Simulation summary

1. rutile germanium dioxide in P4_2/mnm, #136: MACE-MPA-0 (machine-learned potential) (remark: without LO-TO splitting) highest Γ-point phonon frequency 775 cm⁻¹ [lab value: highest zone-centre phonon 873 cm⁻¹ (rutile-type, 300 K, micro-Raman spectroscopy)]
2. monoclinic Mg5NbO6 in C2/m, #12: MACE-MPA-0 (machine-learned potential) (remark: without LO-TO splitting) highest Γ-point phonon frequency 570 cm⁻¹
3. orthorhombic ordered HgS0.75Se0.25 in Pmn2_1, #31: r²SCAN (remark: without LO-TO splitting) highest Γ-point phonon frequency 272 cm⁻¹
4. rhombohedral Zr2SiN in R-3m, #166: PBEsol (remark: without LO-TO splitting) highest Γ-point phonon frequency 535 cm⁻¹
5. triclinic InPS3Se in P1, #1, uniaxial [001] strain of +3%: PBEsol (remark: without LO-TO splitting) highest Γ-point phonon frequency 533 cm⁻¹
6. hexagonal YRuZn in P-6m2, #187: BEEF-vdW (remark: without LO-TO splitting) highest Γ-point phonon frequency 222 cm⁻¹
7. orthorhombic Hf3Mo in Immm, #71, lattice fixed to that of Ti3Mo: HSE06 (remark: without LO-TO splitting) highest Γ-point phonon frequency 235 cm⁻¹
8. MgZr4Ag in P4/mmm: EAM (force field) (remark: without LO-TO splitting) highest Γ-point phonon frequency 286 cm⁻¹
9. monoclinic Ag2Fe2SeTe3 in C2, #5: r²SCAN (remark: not the ground state; without LO-TO splitting) highest Γ-point phonon frequency 241 cm⁻¹
10. TaNi in P4/nmm, +0.75% biaxial strain in the (001) plane: PBEsol (remark: without LO-TO splitting) highest Γ-point phonon frequency 224 cm⁻¹
11. IrZnGa in P-62m: PET-OMat-S (machine-learned potential) (remark: without LO-TO splitting) highest Γ-point phonon frequency 242 cm⁻¹
12. tetragonal LiGaSe2 (lithium gallium selenide) in P-4m2, #115: PBEsol (remark: without LO-TO splitting) highest Γ-point phonon frequency 379 cm⁻¹
13. monoclinic Mg2CdHgSe4 in Pm, #6, +1% (100) biaxial strain: PBEsol (remark: without LO-TO splitting) highest Γ-point phonon frequency 288 cm⁻¹
14. monoclinic PbSiGe2 in C2/m, #12, uniaxial [010] strain of +3%: PET-OMat-S (machine-learned potential) (remark: without LO-TO splitting) highest Γ-point phonon frequency 345 cm⁻¹
15. hexagonal ordered Ba0.5Ca0.5As in P-6m2, #187, uniaxial [1-100] strain of -1%: LDA (remark: without LO-TO splitting) highest Γ-point phonon frequency 229 cm⁻¹
16. rhombohedral NaBiTe2 in R3m, #160: PBEsol (remark: without LO-TO splitting) highest Γ-point phonon frequency 144 cm⁻¹
17. trigonal GeGaSbSe in P3m1, #156: SevenNet-l3i5+D3(BJ) (machine-learned potential) (remark: without LO-TO splitting) highest Γ-point phonon frequency 270 cm⁻¹
18. orthorhombic La2AlSi2 in Immm, #71, lattice fixed to that of Y2AlSi2: PET-OMat-S (machine-learned potential) (remark: without LO-TO splitting) highest Γ-point phonon frequency 342 cm⁻¹
19. trigonal Co2Ge2Si in P-3m1, #164: MACE-MPA-0 (machine-learned potential) (remark: without LO-TO splitting) highest Γ-point phonon frequency 311 cm⁻¹
20. rhombohedral PdAu2Sn4 in R-3m, #166, uniaxial [0001] strain of +3%: HSE06 (remark: without LO-TO splitting) highest Γ-point phonon frequency 159 cm⁻¹
21. monoclinic HgPb2Cl4 in C2/m, #12: PET-OMAD-S (machine-learned potential) (remark: without LO-TO splitting) highest Γ-point phonon frequency 186 cm⁻¹
22. ZnSnO3 in C2/m: rVV10 (remark: without LO-TO splitting) highest Γ-point phonon frequency 632 cm⁻¹
23. orthorhombic Au2MgSiS4 in Pmn2_1, #31: PET-MAD-S 1.6 (machine-learned potential) (remark: without LO-TO splitting) highest Γ-point phonon frequency 517 cm⁻¹
24. rhombohedral Ba2AgCu in R3m, #160, -1% (11-20) biaxial strain: r²SCAN (remark: without LO-TO splitting) highest Γ-point phonon frequency 140 cm⁻¹